According to DFT (LDA), germanium carbide (GeC) (P6₃/mmc) (P = 0.5 GPa) has a frequency of the lowest Γ-point optical mode (negative values denote imaginary frequencies) of 27.37 cm^-1.
According to DFT-PBEsol, AgAu₂N (P4/mmm) (biaxial ε_∥ = +0.5%, (001) plane) has an E_strained − E_unstrained of 0.747 meV atom⁻¹ and an average in-plane normal stress (+ tensile, − compressive) of 1.364 GPa.
According to DFT-r2SCAN, SrNi₂HfO₆ (R-3c) has a calculated band gap on the k-point mesh, which may exceed the true gap (0 if below 0.1 eV) of 0.00 eV.
According to MACE-MPA-0+D3(BJ) (machine-learned potential), anti-Ruddlesden-Popper Ba₄Sb₂O has a cell volume per atom of 35.8 Å³/atom. When it is measured, the volume is 33.55 Å³/atom (diffraction).
According to DFT-PBEsol, PdMnSb (I-4m2) (remark: not the ground state) has a mean density of states in a window of roughly ±0.4 eV centred on E_F of 0.469 states/eV per atom and a maximum site-projected spin moment of 3.917 Bohr magnetons. In experiments on PdMnSb (F-43m), the ordered moment is 3.95 μB (for Mn, XMCD sum rules).
At the DFT-PBE level, NiNbMo₂ (Fm-3m) (keeping the TiNbMo₂ lattice) shows a total density of states (TDOS) at E_F of 1.773 states/eV per atom, an arithmetic mean of the Voigt and Reuss shear moduli of 30.91 GPa, a Young's modulus (Voigt–Reuss–Hill average) of 86.83 GPa, an elastic stiffness coefficient c11 of 166.2 GPa, an elastic stiffness coefficient c12 of 144.7 GPa and an elastic stiffness coefficient c44 of 60.51 GPa.
At the DFT-PBEsol level, platinum (Pt) (Fm-3m) (remark: doubtful) shows an elastic stiffness coefficient c11 of 349.6 GPa. Experiment gives it a C11 of 346.7 GPa (single crystal, 300 K).
At the DFT-PBEsol level, trichromium silicide (Cr₃Si) (Pm-3n) shows a cell volume per atom of 11.1 Å³/atom. As measured, it has a volume of 11.81 Å³/atom (diffraction).
At the DFT-r2SCAN level, SiGe (P3m1) shows a bulk modulus K of 85 GPa.
According to DFT-PBEsol, CoCu (Pmmn) has a net magnetic moment μ of 0.74 μB per atom.
According to DFT-PBEsol, Ti₂VCu₃ (P3m1) (P = 15 GPa) has a cell volume per atom of 12.2 Å³/atom.
At the DFT-PBEsol level, ZnGa2S4 (I-42m) (remark: doubtful: it includes the strain energy of another functional's geometry) shows a relative energy E_rel (reference: I-4 ordering) of 6.479 meV atom⁻¹.
According to PET-MAD-S 1.6 (machine-learned potential), Pb₂SnHgTe₄ (P4/mmm) has a cell volume per atom of 33.0 Å³/atom.
At the revPBE level, MgCdHgTe₃ (P3m1) shows a cell volume per atom of 37.0 Å³/atom.
According to vdW-DF-cx, a freestanding sheet of Pb₂SSe (uniaxial strain of +2% parallel to the shortest primitive vector) (remark: doubtful) has an electron affinity (EA) of 3.31 eV.
According to optB88-vdW, diamond cubic Si (Fd-3m) has a calculated bandgap of 0.88 eV. Measurements on it find a band gap of 1.1 eV (diamond structure, 0 K).
According to MACE-MPA-0 (machine-learned potential), Hg₆SSe₄Te (P3m1) (keeping the Cd₆SSe₄Te lattice) has an arithmetic mean of the Voigt and Reuss shear moduli of 11.73 GPa, a Young's modulus (Voigt–Reuss–Hill average) of 32.27 GPa, an elastic stiffness coefficient c11 of 59.65 GPa, an elastic stiffness coefficient c12 of 38.66 GPa, an elastic stiffness coefficient c13 of 30.93 GPa and an elastic stiffness coefficient c33 of 69.34 GPa.
At the DFT (LDA) level, In₂CS (R3m) (remark: without LO-TO splitting) shows a highest phonon wavenumber at q = 0 (without LO–TO splitting) of 547 cm^-1.
According to DFT-PBE, MgZn₂O₃ (P3m1) has a formation energy of -1.88 eV per atom.
At the HSE06@PBE level, BAl₅N₅P (P3m1) shows a calculated bandgap of 2.36 eV.
At the PBE+D3 level, cubic CsPbF3 (Pm-3m) (+0.75% biaxial strain in the (001) plane) (remark: doubtful; without LO-TO splitting) shows a highest phonon wavenumber at q = 0 (without LO–TO splitting) of 182 cm^-1.
According to HSE06@PBE, a freestanding sheet of WSSe (strained +0.8% along both in-plane axes) has a calculated bandgap of 2.10 eV.
At the rev-vdW-DF2 level, WSnSe₄ (Pmn2₁) shows a maximum distance from Sn to its first-shell neighbors of 2.900 angstrom.
At the DFT-PBE level, NbAsP (Cm) (at 12 GPa) shows a calculated bandgap of 0.00 eV.
At the GFN1-xTB (tight binding) level, face-centered cubic titanium shows a cell volume per atom of 18.3 Å³/atom. As measured, Ti (P63/mmc) has a volume of 17.64 Å³/atom (diffraction).
According to DFT-HSE06, rock-salt magnesium oxide has a calculated direct band gap of 6.202 eV. Experimentally, it has a band gap of 7.8 eV (direct).
According to HSE06@PBE, NaAg₃I₄ (P-43m) has a calculated direct band gap of 2.895 eV.
According to HSE06@PBE, LiSbO2 (Pmma) (+3% biaxial strain in the (001) plane, other dimensions held) has a calculated direct band gap of 3.020 eV.
According to PBE+U, Mg₃NiSi₄O₁₂ (C2) has a maximum site-projected spin moment of 1.810 Bohr magnetons.
According to DFT-PBE, AlSb (F-43m) (-0.8% uniaxial strain along [110]) has a frequency of the lowest Γ-point optical mode (negative values denote imaginary frequencies) of 305.3 cm^-1.
According to DFT (LDA), Bi₂Sb₂S₃Te₃ (Cm) has a cell volume per atom of 27.9 Å³/atom.
According to DFT (LDA), TiNbAl6 (P4/mmm) has a mean density of states in a window of roughly ±0.2 eV centred on E_F of 0.295 states/eV per atom.